Y3CuO6 (P-1) was studied in DFT-PBEsol, where its lowest zone-center optical phonon frequency (negative if imaginary) equals 92.23 cm-1.
In2Ga3Al2P7 (R3m) (+0.75% uniaxial strain along [1-100]) was studied in DFT-r2SCAN, where its directionally averaged hole effective mass (harmonic mean) equals 0.328 mₑ, its strain energy Es equals 0.461 meV atom⁻¹ and its uniaxial stress σ (positive in tension) equals 0.932 GPa.
Within GFN1-xTB (tight binding), MgPb3Se2Te2 (R3m) (-1% isotropic strain within the (10-10) plane) is found to have a strain energy Es of 1.453 meV atom⁻¹ and an average in-plane normal stress (+ tensile, − compressive) of -0.903 GPa.
Within rMS-RPBEl, IrCo3Ni4Ge4 (P3m1) is found to have an electronic density of states near the Fermi level (within about 0.4 eV) of 0.608 states/eV per atom, a spin polarization P close to the Fermi level of -19.48 % and a maximum local spin moment of 1.343 μB.
Within HSE06+D3, InGa3Se4 (R3m) (constrained to the InGa3S4 lattice) is found to have a calculated smallest direct gap of 2.256 eV.
Re2IrNi3Ga2 (P-4m2) was studied in DFT-r2SCAN, where its volume equals 12.8 Å³/atom.
Ru5NiSi6 (C2/m) (+1% [010] uniaxial strain) was studied in SevenNet-l3i5 (machine-learned potential), where its volume equals 12.6 Å³/atom.
Within DFT-r2SCAN, L12 VPd3 (+3% [001] uniaxial strain) (remark: doubtful: the cells may be in different spin or electronic states, so their differences needn't come from the stated change) is found to have a magnetic moment of 0.35 Bohr magnetons per atom.
SnCdSSe (P2/m) was studied in MS-B86bl, where its formation energy equals -0.34 eV/atom.
MgCdSc3Ag (I4/mmm) (under biaxial strain of +2% in the (110) plane, other dimensions fixed) was studied in DFT-r2SCAN, where its calculated bandgap equals 0.00 eV.
Within r2SCAN-L, Ir2Si (Fm-3m) is found to have a calculated bandgap of 0.00 eV.
Co2In2Cu (R3m) (constrained to the Co2Ag2Cu lattice) was studied in vdW-DF2, where its electronic density of states near the Fermi level (within about 0.2 eV) equals 1.022 states/eV per atom, its spin polarization P close to the Fermi level equals -42.30 % and its maximum local spin moment equals 1.219 μB.
NaAgS (Cmme) was studied in DD-r2SCANH, where its calculated smallest direct gap equals 4.151 eV.
Within DFT-r2SCAN, K2PdTe2 (Cmc21) (remark: doubtful) is found to have a reflectance R at λ = 589 nm of 42.42 % and an extinction coefficient at 589 nm of 2.261.
Within r2SCAN+D3(BJ), 4H(b)-TaSe2 (+2.4% isotropic strain within the (10-10) plane) is found to have a unit-cell parameter c of 25.82 Å, a mass density of 8.232 g/cm3, a ⟨dNN⟩ of 2.588 Å, a minimum first-shell distance around Se of 2.586 Å, a maximum distance from Se to its first-shell neighbors of 2.614 Å and an εzz (z normal to the (10-10) plane) of -0.795 %. Experiment gives unstrained TaSe2 (2H, P63/mmc) a density of 8.66 g/cm³. Experiment gives unstrained TaSe2 (4Hb, P63/mmc) a = 3.46, c = 25.188 Å.
Ga4Al2PSb5 (R3) (-3% isotropic strain within the (10-10) plane) was studied in DFT-HSE06, where its unit-cell parameter c equals 20.39 Å, its mass density equals 5.120 g/cm3, its ⟨dNN⟩ equals 2.505 Å, its minimum first-shell distance around Sb equals 2.579 Å, its maximum distance from Sb to its first-shell neighbors equals 2.681 Å and its εzz (z normal to the (10-10) plane) equals 1.926 %.
Within DFT-r2SCAN, Li2PtAl (F-43m) is found to have an electronic density of states near the Fermi level (within about 0.2 eV) of 0.327 states/eV per atom, an average Fermi velocity of 9.068 10⁵ m/s, a Voigt–Reuss–Hill shear modulus of 40.82 GPa, a polycrystalline Young's modulus (Hill) of 106.3 GPa, an elastic constant C11 of 117.3 GPa and an elastic constant C12 of 75.84 GPa.
Within DFT-r2SCAN, vacancy-ordered double perovskite Cs2TiI6 is found to have a volume of 43.8 Å³/atom.
S (C2/c) (+3% shear deformation between [010] and [001]) was studied in rev-vdW-DF2, where its CBM effective mass equals 0.40 mₑ.
Within DFT-PBEsol, fct CoPt is found to have an electronic density of states near the Fermi level (within about 0.2 eV) of 1.098 states/eV per atom, an average Fermi velocity of 3.835 10⁵ m/s, a spin polarization P close to the Fermi level of -63.03 % and a maximum local spin moment of 1.846 μB. In experiments on CoPt (P4/mmm), the ordered moment is 1.7 μB (for Co, on a powder).
Ni5PtAl2 (I4/mmm) was studied in PET-OMat-S (machine-learned potential), where its volume equals 12.0 Å³/atom.
Y3Au (Cmcm) was studied in N12, where its electronic density of states near the Fermi level (within about 0.2 eV) equals 1.398 states/eV per atom.
Ag4AlGa3Se8 (C2) was studied in DFT-HSE06, where its formation energy equals -0.63 eV/atom.
PdCu2Zn2 (R-3m) was studied in DFT-r2SCAN, where its lattice parameter a equals 4.134 Å, its unit-cell parameter c equals 13.11 Å, its mass density equals 9.354 g/cm3 and its ⟨dNN⟩ equals 2.524 Å.